Ge4SOSeTe [Pm] was studied in rVV10, where its density equals 4.716 g cm⁻³, its ⟨d_NN⟩ equals 2.374 Å, its lattice parameter a equals 4.872 Å, its unit-cell parameter b equals 3.764 Å, its unit cell dimension c equals 10.51 Å and its β (conventional cell) equals 94.96 deg.

SnHfTeS₃ [No. 6] was studied in r²SCAN+D3(BJ), where its density equals 5.595 g cm⁻³, its ⟨d_NN⟩ equals 2.600 Å, its lattice parameter a equals 6.337 Å, its unit-cell parameter b equals 3.650 Å, its unit cell dimension c equals 6.687 Å and its β (conventional cell) equals 90.61 deg.

Li₄H₈O₄Br₃Cl [No. 6] was studied in PBEsol, where its density equals 2.624 g cm⁻³, its ⟨d_NN⟩ equals 1.451 Å, its lattice parameter a equals 5.527 Å, its unit-cell parameter b equals 7.696 Å, its unit cell dimension c equals 5.578 Å and its β (conventional cell) equals 91.06 deg.

Zn₃CdSO₃ [No. 6] was studied in PBEsol, where its density equals 5.472 g cm⁻³, its ⟨d_NN⟩ equals 2.026 Å, its lattice parameter a equals 5.474 Å, its unit-cell parameter b equals 3.464 Å, its unit cell dimension c equals 6.221 Å and its β (conventional cell) equals 91.70 deg.

Within PBE+D3(BJ), Pt₃TeSSe₄ [No. 8] is found to have a density of 9.699 g cm⁻³, a ⟨d_NN⟩ of 2.502 Å, a lattice parameter a of 6.565 Å, a unit-cell parameter b of 11.37 Å, a unit cell dimension c of 4.865 Å and a β (conventional cell) of 90.69 deg.

Ti₃Sr₂BaO₉ [No. 164] was studied in LDA, where its density equals 5.652 g cm⁻³, its ⟨d_NN⟩ equals 2.099 Å, its lattice parameter a equals 5.501 Å, its unit cell dimension c equals 6.729 Å, its average distance d_avg from Ba to the 12 nearest atoms equals 2.764 Å and its average distance d_avg from Sr to the 12 nearest atoms equals 2.742 Å.

Within PBEsol, TaKRb₂O₈ [No. 121] is found to have a density of 4.493 g cm⁻³, a ⟨d_NN⟩ of 1.857 Å, a lattice parameter a of 7.014 Å, a unit cell dimension c of 7.797 Å, an average distance d_avg from K to the 4 nearest atoms of 2.758 Å and an average distance d_avg from Rb to the 4 nearest atoms of 2.768 Å.

Experimentally, Zn5Ca (P6/mmm) has a = 5.39, c = 4.22 Å (D2d). Within PBEsol, Zn₅Ca [No. 191] is found to have a density of 6.043 g cm⁻³, a ⟨d_NN⟩ of 2.657 Å, a lattice parameter a of 5.298 Å, a unit cell dimension c of 4.148 Å and an average distance d_avg from Zn to the 6 nearest atoms of 2.591 Å.

Within PBE, AgTi [No. 12] is found to have a density of 7.494 g cm⁻³, a ⟨d_NN⟩ of 2.809 Å, a lattice parameter a of 10.49 Å, a unit-cell parameter b of 2.882 Å, a unit cell dimension c of 5.136 Å and a β (conventional cell) of 117.2 deg.

Within PBE, Sc2InGaAl2N6 [C2] is found to have a density of 5.407 g cm⁻³, a ⟨d_NN⟩ of 2.105 Å, a lattice parameter a of 5.397 Å, a unit-cell parameter b of 9.266 Å, a unit cell dimension c of 5.394 Å and a β (conventional cell) of 110.1 deg.

Sn2GeSi2CN8 [Pm] was studied in PBE, where its density equals 4.807 g cm⁻³, its ⟨d_NN⟩ equals 1.723 Å, its lattice parameter a equals 7.955 Å, its unit-cell parameter b equals 3.073 Å, its unit cell dimension c equals 7.965 Å and its β (conventional cell) equals 119.6 deg.

Pt₂ZrHfGe₂ [No. 115] was studied in PBEsol, where its density equals 11.67 g cm⁻³, its ⟨d_NN⟩ equals 2.648 Å, its average distance d_avg from Zr to the 4 nearest atoms equals 2.655 Å and its average distance d_avg from Hf to the 4 nearest atoms equals 2.644 Å.

Within PBEsol, InAlPAs [No. 24] is found to have a density of 4.286 g cm⁻³, a ⟨d_NN⟩ of 2.444 Å, a lattice parameter a of 5.770 Å, a unit-cell parameter b of 5.775 Å, a unit cell dimension c of 11.52 Å and an average distance d_avg from In to the 4 nearest atoms of 2.587 Å.

ordered Ta₀.₇₅Nb₀.₂₅S₂ [No. 164] was studied in r²SCAN+D3(BJ), where its density equals 6.362 g cm⁻³, its ⟨d_NN⟩ equals 2.464 Å, its lattice parameter a equals 6.733 Å, its unit cell dimension c equals 5.932 Å, its average distance d_avg from Ta to the 6 nearest atoms equals 2.463 Å and its average distance d_avg from Nb to the 6 nearest atoms equals 2.478 Å.

Within PBE, Cu2In2STeSe2 [C2] is found to have a density of 5.431 g cm⁻³, a ⟨d_NN⟩ of 2.444 Å, a lattice parameter a of 13.21 Å, a unit-cell parameter b of 5.908 Å, a unit cell dimension c of 5.894 Å and a β (conventional cell) of 116.3 deg.

Within LDA, In8Al2P6SbAs3 [Pm] is found to have a density of 4.902 g cm⁻³, a ⟨d_NN⟩ of 2.514 Å, a lattice parameter a of 7.204 Å, a unit-cell parameter b of 4.152 Å, a unit cell dimension c of 17.21 Å and a β (conventional cell) of 98.02 deg.

Within PBEsol, ordered CuI₀.₇₅Br₀.₂₅ [No. 215] is found to have a density of 5.937 g cm⁻³, a ⟨d_NN⟩ of 2.499 Å, a lattice parameter a of 5.847 Å, an average distance d_avg from I to the 4 nearest atoms of 2.555 Å and an average distance d_avg from Br to the 4 nearest atoms of 2.466 Å.

InLu₂SbO₆ [No. 146] was studied in PBEsol, where its density equals 8.280 g cm⁻³, its ⟨d_NN⟩ equals 2.174 Å, its lattice parameter a equals 5.693 Å, its unit cell dimension c equals 14.63 Å, its average distance d_avg from Sb to the 3 nearest atoms equals 2.281 Å and its average distance d_avg from In to the 3 nearest atoms equals 2.176 Å.

ordered Sn₀.₆₂₅Si₀.₃₇₅ [No. 215] was studied in PBE, where its density equals 4.689 g cm⁻³, its ⟨d_NN⟩ equals 2.675 Å, its lattice parameter a equals 6.215 Å, its average distance d_avg from Si to the 4 nearest atoms equals 2.657 Å and its average distance d_avg from Sn to the 4 nearest atoms equals 2.714 Å.

InScSiGeO₇ [No. 1] was studied in PBE, where its density equals 4.448 g cm⁻³, its ⟨d_NN⟩ equals 1.770 Å, its lattice parameter a equals 4.873 Å, its unit-cell parameter b equals 5.510 Å, its unit cell dimension c equals 5.513 Å and its average distance d_avg from Si to the 4 nearest atoms equals 1.651 Å.

Within PBEsol, GaInAl₄Y₂N₈ [No. 12] is found to have a density of 5.758 g cm⁻³, a ⟨d_NN⟩ of 2.112 Å, a lattice parameter a of 10.57 Å, a unit-cell parameter b of 6.239 Å, a unit cell dimension c of 6.206 Å and a β (conventional cell) of 124.9 deg.

CdNa₂SiO₄ [No. 25] was studied in PBEsol, where its density equals 4.768 g cm⁻³, its ⟨d_NN⟩ equals 2.022 Å, its lattice parameter a equals 2.828 Å, its unit-cell parameter b equals 4.152 Å, its unit cell dimension c equals 7.429 Å and its average distance d_avg from Na to the 4 nearest atoms equals 2.283 Å.

Experiment gives CrB4 (Pnnm) a density of 4.25 g/cm³ (theoretical density) and a = 4.747, b = 5.48, c = 2.868 Å (single crystal, single-crystal X-ray diffraction, on the paper's own axes). chromium tetraboride [No. 58] was studied in PBEsol, where its density equals 4.383 g cm⁻³, its ⟨d_NN⟩ equals 1.787 Å, its lattice parameter a equals 4.683 Å, its unit-cell parameter b equals 5.449 Å, its unit cell dimension c equals 2.828 Å and its average distance d_avg from Cr to the 12 nearest atoms equals 2.159 Å.

GeCSi₆ [No. 6] was studied in PBE, where its density equals 2.933 g cm⁻³, its ⟨d_NN⟩ equals 2.161 Å, its lattice parameter a equals 6.092 Å, its unit-cell parameter b equals 3.658 Å, its unit cell dimension c equals 6.433 Å and its β (conventional cell) equals 90.46 deg.

Within r2SCAN, Zn₃MgGe₂Si₂N₈ [No. 1] is found to have a density of 5.085 g cm⁻³, a ⟨d_NN⟩ of 1.843 Å, a lattice parameter a of 5.095 Å, a unit-cell parameter b of 5.349 Å, a unit cell dimension c of 6.398 Å and an average distance d_avg from Zn to the 4 nearest atoms of 2.048 Å.

GaY₃O₆ [No. 146] was studied in PBE, where its density equals 5.351 g cm⁻³, its ⟨d_NN⟩ equals 2.114 Å, its lattice parameter a equals 5.625 Å, its unit cell dimension c equals 14.69 Å, its average distance d_avg from Y to the 6 nearest atoms equals 2.296 Å and its average distance d_avg from Ga to the 6 nearest atoms equals 2.075 Å.

Within PBEsol, Ni₂PdPtGe₄ [No. 6] is found to have a density of 10.12 g cm⁻³, a ⟨d_NN⟩ of 2.393 Å, a lattice parameter a of 5.516 Å, a unit-cell parameter b of 3.534 Å, a unit cell dimension c of 5.974 Å and a β (conventional cell) of 90.08 deg.

Ac₃La [No. 221] was studied in r2SCAN, where its density equals 7.757 g cm⁻³, its ⟨d_NN⟩ equals 3.959 Å, its lattice parameter a equals 5.599 Å, its average distance d_avg from Ac to the 12 nearest atoms equals 3.959 Å and its average distance d_avg from La to the 12 nearest atoms equals 3.959 Å.

Within PBEsol, ZnCuMg₂O₄ [No. 47] is found to have a density of 5.339 g cm⁻³, a ⟨d_NN⟩ of 2.087 Å, a lattice parameter a of 3.001 Å, a unit-cell parameter b of 4.175 Å, a unit cell dimension c of 5.997 Å and an average distance d_avg from Mg to the 6 nearest atoms of 2.110 Å.

Within PBEsol, In2Ga3P2As3 [Cm] is found to have a density of 5.097 g cm⁻³, a ⟨d_NN⟩ of 2.430 Å, a lattice parameter a of 21.04 Å, a unit-cell parameter b of 4.055 Å, a unit cell dimension c of 5.755 Å and a β (conventional cell) of 105.7 deg.

MgVAsO6 [Cm] was studied in PBEsol, where its density equals 3.651 g cm⁻³, its ⟨d_NN⟩ equals 1.740 Å, its lattice parameter a equals 9.637 Å, its unit-cell parameter b equals 3.605 Å, its unit cell dimension c equals 6.608 Å and its β (conventional cell) equals 102.7 deg.

Within PBEsol, SnIn₄GeSi₂O₁₄ [No. 8] is found to have a density of 5.463 g cm⁻³, a ⟨d_NN⟩ of 1.800 Å, a lattice parameter a of 10.78 Å, a unit-cell parameter b of 8.849 Å, a unit cell dimension c of 6.560 Å and a β (conventional cell) of 115.3 deg.